| Compound | Symmetry | Case | observed | Method | Remark | Result |
|---|---|---|---|---|---|---|
| GeS2 | P4_2/nmc, No. 137 | - | - | r2SCAN+D4 with independent particles and HSE06's gap | - | polarization anisotropy of the absorption onset 0.50 eV; theoretical maximum solar cell efficiency for a film 500 nm thick 9.3 %; independent-particle electronic dielectric constant 5.72; abs. coeff. (589 nm) 0.00 per μm |
| KZnH3 | Pnma, No. 62 | - | - | DFT-r2SCAN | - | net magnetization 0.00 μB per atom |
| Mg2AlSbN4 | I-4, No. 82 | - | - | DFT-r2SCAN | - | calculated energy band gap 2.57 eV |
| Ag2Te17 | C2, No. 5 | - | - | DFT-HSE06 | - | calculated lowest direct bandgap 0.90 eV |
| BeAs2 | C2/c | (10-1) surface | - | DFT-r2SCAN | - | surface energy σ 0.84 J/m2 |
| Bi2O2ICl | Pmma, No. 51 | - | - | r2SCAN+rVV10 | - | bulk modulus K 31 GPa |
| SnOF2 | C2/c, No. 15 | - | - | DFT-r2SCAN | - | bulk modulus K 41 GPa |
| CaB2O4(I) | - | - | volume 10.98 Å³/atom (diffraction) | DFT-r2SCAN | - | mean atomic volume 11.0 Å³/atom |
| K3Ni5O10 | Cm, No. 8 | - | - | r2SCAN+U | - | formation energy -1.19 eV/atom |
| RePt2 | P-3m1 | (0001) surface | - | r2SCAN+rVV10 | - | work function φ 5.06 eV |
| CuPtGe2O7 | C2/m, No. 12 | - | - | r2SCAN+U | - | mean atomic volume 10.0 Å³/atom |
| V2C | P42/mnm | - | - | r2SCAN, for the best-conducting or the mean polarisation | above a zero of ε1 at 0.95 eV that is too damped to count | lowest plasmon energy ħω_p (highest-conductivity or averaged polarization) 10.72 eV |
| Cs2CaP2O6 | R-3m | - | - | the Bethe-Salpeter equation (on r2SCAN's bands) | - | BSE binding energy of the lowest singlet exciton 1.451 eV; energy separation from S_1 to the first bright excitonic state 0.000 meV; splitting between the lowest singlet and the first non-dark singlet 0.000 meV; total oscillator strength per unit volume of the lowest-energy bright exciton 0.28 per nm³; oscillator strength of the first bright exciton along its strongest polarization direction 0.4 per nm³; exciton singlet–triplet splitting 744.6 meV |
| NaCl-type LiH | - | - | - | r2SCAN+rVV10, without spin-orbit coupling, averaged at 300 K, over all directions | - | direction-averaged hole mass 0.49 m_0 |
| Hf3Ge | P4_2/n, No. 86 | (111) facet | - | DFT-r2SCAN | - | work function φ 3.99 eV |
| LaBiFe2O6 | R3, No. 146 | - | - | r2SCAN+U, with HSE06's ε∞ | - | ε(0) 48.8 |
| BaGa2Si4 | Cmc2_1, No. 36 | - | - | DFT-r2SCAN | - | calculated energy band gap 0.00 eV |
| KTaO3 | Pm-3m | gap: G0W0, wavelength: 193, period: 100, width: 30, height: 150 | - | r2SCAN with the gap of G₀W₀@r2SCAN, with independent particles | - | 193 nm refractive index (RI) of the film 2.35; film extinction coefficient at 193 nm 1.02 |
| Ru2ZnAs2 | P-4c2, No. 116 | - | - | DFT-HSE06 | - | formation energy -0.36 eV/atom |
| SiS2 | I213 | - | - | an optimally tuned hybrid | - | calculated energy band gap 5.28 eV |
| InSbSe | Pnma | temperature: 600, bands: hse06, carriers: electrons, doping: 19 | - | AMSET without the carriers' screening of phonons (r2SCAN's bands fitted to HSE06's, with spin-orbit coupling) | - | AMSET thermopower at n = 10¹⁹ cm⁻³ and T = 600 K -293 μV K⁻¹; (S²σ)_max along the best-performing axis (n-type, T = 600 K, AMSET) 28.6 μW/(cm K²); thermoelectric power factor (PF) anisotropy ratio, best/worst axis, with electron doping optimised for the best axis (AMSET, T = 600 K) 3.3 |
| TlSc4Te7 | P-3m1, No. 164 | - | - | DFT-r2SCAN | - | elastic shear modulus 12 GPa; modulus of elasticity 32 GPa |
| LuBiO4 | Cmmm, No. 65 | - | - | DFT-r2SCAN | - | volumetric mass density 8.93 g/cm3; E_compound − E_competing phases 27 meV atom⁻¹; crystal binding energy relative to isolated atoms 5.15 eV/atom |
| Rb2PtAs2 | Cmcm, No. 63 | - | - | r2SCAN+rVV10 | - | ε(0) 11.4 |
| Cs2Hg2CdTe3S | C2/m, No. 12 | - | - | DFT-r2SCAN | - | formation energy -0.75 eV/atom |
| Ti2Nb3Co4CuGe5 | Pnma, No. 62 | - | - | DFT-r2SCAN | - | net magnetization 0.00 μB per atom |
| Tc2GaAlSi2 | C2, No. 5 | - | - | HSEsol | - | ε(0) 51.0 |
| Rb2TiMo3O12 | C2, No. 5 | (100) facet | - | DFT-r2SCAN | - | surface energy σ 0.12 J/m2 |
| MnAl3N4 | P-43m, No. 215 | - | - | DFT-r2SCAN | - | lowest plasma energy E_p over electric-field directions 2.34 eV; second-highest principal plasma energy divided by the highest 1; flat-surface solar absorptance 74 %; visible light transmittance of a film 200 nm thick 46 %; −ε_1/ε_2 at 555 nm 0.00; optical reflectivity at a wavelength of 555 nm 7 % |
| Ni2SiO6 | P-31m, No. 162 | - | - | r2SCAN+U+rVV10 | - | smallest splitting between the lowest and next conduction bands near the conduction band minimum 0.54 eV; lightest principal electron mass 0.55 m_0; largest principal value of the conduction-band effective mass tensor 0.61 m_0; magnitude of the exchange splitting of the conduction band edge 0.00 eV; CB to CB+1 separation ΔE at the CBM k-point 0.67 eV; minimum splitting between the top two valence bands near the VBM 0.57 eV |
| Nd(OH)3 | P63/m | - | - | G₀W₀@r2SCAN | 4f levels left out | energy difference between the lowest direct and fundamental quasiparticle gaps (G₀W₀, r²SCAN starting point) 0.00 eV |
| Ba4Bi2Cd2O10(O2) | Pm, No. 6 | - | - | r2SCAN+rVV10 | - | volumetric mass density 7.23 g/cm3; E_compound − E_competing phases 76 meV atom⁻¹; crystal binding energy relative to isolated atoms 4.44 eV/atom |